Simulation summary

DFT (PBEsol) predicts that pyrite-type ruthenium disulfide (space group #205) has a ΔH_f of -0.7 eV/atom. Experiment gives it a formation enthalpy of -48.1 kcal/mol (298 K).
OFR2 gives α-magnesium hydride (space group #136) a cell volume per atom of 10 Å³/atom. In experiments on it, the volume is 10.27 Å³/atom (diffraction).
HSE06 hybrid DFT gives double perovskite Ca2AlTaO6 a static dielectric constant of 22. Measurements on Ca(Al0.5Ta0.5)O3 (alloy, perovskite, P21/c) find a static permittivity of 20 (ceramic, microwave frequency).
r2SCAN+U with independent particles and HSE06's gap, where absorption reaches 1 per μm predicts that uraninite (uranium dioxide) (on the r2SCAN+U structure) has a theoretical optical gap of 2.47 eV. In the lab, UO2 (Fm-3m) shows a band gap of 2.1 eV (fluorite (cubic), single crystal, spectroscopic ellipsometry).
DFT (PBE) predicts that forsterite (Mg2SiO4) (space group Pnma) has a C33 of 298 GPa, a C44 of 73.0 GPa and a C66 of 59.1 GPa.
G0W0 from r2SCAN+U gives spinel cadmium chromium sulfide (space group #227) (on the r2SCAN structure) a theoretical minimum direct band gap of 2.48 eV.
BEEF-vdW gives rock-salt EuSe (space group Fm-3m) a B_0 of 38 GPa. As measured, it has a bulk modulus of 52 GPa (298 K).
optB86b-vdW predicts that tellurium tetraiodide (space group #141) has a cell volume per atom of 42 Å³/atom.
r2SCAN+D4 predicts that orthorhombic zinc monoantimonide (space group #61) has an a of 6.188 Å, a b lattice parameter of 7.694 Å and a lattice parameter c of 8.096 Å. Experimentally, ZnSb (Pbca) has a = 6.162 Å (orthorhombic ZnSb, single crystal, 9 K, single-crystal XRD, on the paper's own axes).
HSE06+D3 predicts that åkermanite (dicalcium magnesium disilicate) has a static dielectric constant of 10. Experiment gives Ca2MgSi2O7 (P-421m) a static permittivity of 11.83 (in the basal plane, two-terminal capacitance at 1 MHz).
r2SCANh predicts that γ-silver tungstate (space group #227) has a cell volume per atom of 15 Å³/atom.
vdW-DF3-opt2 gives B3 beryllium telluride a cell volume per atom of 22 Å³/atom.
DFT (PBE) gives dioptase (CuSiO3·H2O) a C33 of 155 GPa, a C44 of 38.4 GPa and a C66 of 38.0 GPa.
DFT (PBEsol) gives zinc selenide (remark: without LO-TO splitting) a top zone-centre optical mode of 209 cm⁻¹. Experimentally, it has a highest zone-centre phonon of 205 cm⁻¹ (zinc blende, powder, 300 K, Raman scattering).
vdW-DF2 gives Ru2MnGe (space group Fm-3m) a ΔH_f of -0.1 eV/atom.
OFR2 predicts that alpha-thorium dicarbide (space group #15) has a ΔH_f of -0.4 eV/atom. In the lab, it shows a formation enthalpy of -117.2 kJ/mol, or -0.4049 eV/atom (monoclinic, 298 K).
r2SCAN meta-GGA gives Heusler Pd2TiSn (space group Fm-3m) a cell volume per atom of 17 Å³/atom.
DFT (PBEsol) predicts that Hg3AsS4Br (space group #186) has a ΔH_f of -0.2 eV/atom.
r2SCAN meta-GGA gives NaBaP3O9 (space group #19) a cell volume per atom of 14 Å³/atom. Measurements on it find a volume of 14.02 Å³/atom (diffraction).
evGW0 gives Bi12TiO20 (space group I23) (on the r2SCAN structure) a theoretical minimum direct band gap of 4.23 eV.
r2SCANh gives sodium bromate (space group #198) a characteristic Debye temperature Θ of 321 K. As measured, it has a Debye temperature of 300 K (300 K, from elastic constants, Hill average from single-crystal elastic constants, ultrasonic pulse).
revPBE predicts that Sc2Al (space group #194) has a ΔH_f of -0.3 eV/atom.
DFT-LDA predicts that B2 CoAl (space group Pm-3m) has a C33 of 349 GPa, a C44 of 159 GPa and a C66 of 159 GPa.
B3LYP gives Pb2(VO)3(SeO3)5 (space group #62) (on the r2SCAN+U structure) a theoretical minimum direct band gap of 4.03 eV.
HSE06 hybrid DFT predicts that BaAg2SnS4 (space group #23) has a cell volume per atom of 26 Å³/atom. Experiment gives it a volume of 24.78 Å³/atom (diffraction).
DFT (PBE) predicts that 9R-barium ruthenate has a ΔH_f of -1.8 eV/atom.
rev-vdW-DF2 predicts that CuNb3O8 (space group #14) has a cell volume per atom of 12 Å³/atom. When it is measured, the volume is 11.67 Å³/atom (diffraction).
vdW-DF-cx gives L21 Ni2VSn a cell volume per atom of 13 Å³/atom. In experiments on it, the volume is 13.74 Å³/atom (diffraction).
r2SCAN meta-GGA predicts that AlB2-type TaB2 (space group P6/mmm) has a C33 of 456 GPa, a C44 of 221 GPa and a C66 of 237 GPa.
revPBE predicts that scheelite-type lithium gadolinium fluoride (remark: in its own antiferromagnetic order) has a magnetization M of 0.0 μ_B/atom.
LAK gives TlCr5Se8 (space group C2/m) a theoretical minimum direct band gap of 0.85 eV.
RPBE gives bismuth oxyselenide (space group #139) (remark: of the electrons alone, at long wavelengths) a refr. index of 3.54 and an optical anisotropy Δn of 0.492.